- monoclinic Be2Ge2AsP3 in C2, no. 5: r²SCAN mean atomic volume 18.1 Å³/atom
- thallium magnesium fluoride fluoroperovskite: HSE06 mean atomic volume 13.9 Å³/atom
- trigonal Mn2SrF6 in P-31m, no. 162: r2SCAN+U mean atomic volume 15.3 Å³/atom
- orthorhombic Li2Si2O5 (lithium disilicate) in Ccc2, no. 37, no spin: r²SCAN mean atomic volume 11.3 Å³/atom; vs expt.: Li2Si2O5 (Ccc2): volume = 11.23 Å³/atom (293 K, diffraction)
- monoclinic Mn4CuLi23Cl32 in C2/m, no. 12: r2SCAN+U mean atomic volume 18.2 Å³/atom
- cubic Ga2Ni in Fm-3m, no. 225: r²SCAN mean atomic volume 14.8 Å³/atom
- orthorhombic CuCsO in Cmcm, no. 63: r²SCAN mean atomic volume 26.1 Å³/atom; vs expt.: volume = 25.60 Å³/atom (diffraction)
- orthorhombic Sc4Si2N in Pbam, no. 55: r²SCAN mean atomic volume 18.1 Å³/atom
- triclinic TbNaSi2O6 in P-1, no. 2: r²SCAN mean atomic volume 14.1 Å³/atom
- monoclinic BiRhSb in P2_1/c, no. 14: r²SCAN mean atomic volume 23.5 Å³/atom
- tetragonal RuBi31O32Se16 in P4mm, no. 99: r²SCAN mean atomic volume 18.6 Å³/atom
- tetragonal Mn2TeO6 in P4_2/mnm, no. 136: r²SCAN mean atomic volume 10.8 Å³/atom